Within LDA, CaNi$_{3}$Al$_{2}$ intermetallic (No. 191) is found to have a cell volume per atom of 14 Å³/atom.
fluorosulfonyl azide (No. 9) (at 1 GPa) was studied in HSE06+D3(BJ), where its cell volume per atom equals 13 Å³/atom.
Within HSE06, Ni3AgN (Pm-3m) (+1.5% biaxial strain in the (001) plane) is found to have a cell volume per atom of 11 Å³/atom.
Ga4AlAs3Sb2 (R3m) (+1.2% biaxial strain in the (10-10) plane) was studied in HSE06, where its cell volume per atom equals 26 Å³/atom.
silver(I) fluoride (No. 194) (-1.2% biaxial strain in the (0001) plane) was studied in LAK, where its cell volume per atom equals 15 Å³/atom. Measurements on unstrained AgF (Fm-3m) find a volume of 14.89 Å³/atom (diffraction).
Mg3Hg2ZnS6 (P3m1) was studied in r2SCAN, where its cell volume per atom equals 23 Å³/atom.
germanium(IV) sulfide (No. 140) was studied in r²SCAN+SOC, where its cell volume per atom equals 19 Å³/atom. Experiment gives GeS2 (I-42d) a volume of 22.88 Å³/atom (diffraction).
Within BEEF-vdW, LaMo$_{5}$ intermetallic (No. 123) is found to have a cell volume per atom of 18 Å³/atom.
Within r2SCAN, TiMo intermetallic (No. 38) is found to have a cell volume per atom of 16 Å³/atom.
the yttrium copper silicide YCu$_{2}$Si (No. 194) was studied in OFR2, where its cell volume per atom equals 16 Å³/atom.
Within MACE-MPA-0 (machine-learned potential), Mg$_{2}$PbGeBi$_{4}$ (No. 82) is found to have a cell volume per atom of 38 Å³/atom.
BaCa$_{2}$SeO$_{6}$ (No. 148) (+1% biaxial strain in the (0001) plane) was studied in PET-OMat-S (machine-learned potential), where its cell volume per atom equals 15 Å³/atom.
Zr$_{3}$S$_{5}$Te (No. 156) (at 6 GPa) was studied in GFN1-xTB (tight binding) (remark: doubtful: it relaxed to a cell whose proportions differ from the given one's by over 8%), where its cell volume per atom equals 20 Å³/atom.
ScZn$_{3}$ intermetallic (No. 194) was studied in r2SCAN, where its cell volume per atom equals 16 Å³/atom.
the barium hafnium oxide Ba$_{6}$HfO$_{8}$ (No. 225) was studied in PET-MAD-S 1.6+D3(BJ) (machine-learned potential), where its cell volume per atom equals 20 Å³/atom.
Within EAM (force field), WFe$_{2}$Ni intermetallic (No. 123) (remark: doubtful: it relaxed to a cell whose proportions differ from the given one's by over 8%) is found to have a cell volume per atom of 12 Å³/atom.